First-principles data

Crystal & Space group & experiment & Functional & Cell volume per atom [Å³/atom] \\
\hline
hexagonal Rb₄Au₃Se₃Br & No. 187 & - & r2SCAN+rVV10 & 32.6 \\
monoclinic BiSeI & No. 12 & BiSeI (Pnma): volume = 32.34 Å³/atom (293 K, diffraction) & r2SCAN+rVV10 & 35.9 \\
rhombohedral HfAs₂O₇ & No. 148 & - & r2SCAN meta-GGA & 17.0 \\
cubic platinum gallium germanide PtGaGe & No. 216 & - & DFT (PBEsol) & 17.6 \\
PbGeS2 & P21/m & - & rev-vdW-DF2 & 23.7 \\
Sn2AsI2 & P-3m1 & - & r2SCAN+rVV10 & 32.2 \\
DyIr2Be3 & P6/mmm & - & r2SCAN meta-GGA & 13.8 \\
NBrO3 & C2 & - & r2SCAN+D4 & 16.6 \\
orthorhombic BSeCl & No. 62 & - & r2SCAN+rVV10 & 23.0 \\
calcite-type InBO3 & R-3c & volume = 10.36 Å³/atom (296 K, diffraction) & HSE06 hybrid DFT & 10.5 \\
orthorhombic SrSiO₂(OH)₂ & No. 43 & - & r2SCAN meta-GGA & 10.8 \\
Ba3SrNb2O9 & P63/mmc & volume = 16.33 Å³/atom (diffraction) & r2SCAN+rVV10 & 16.4 \\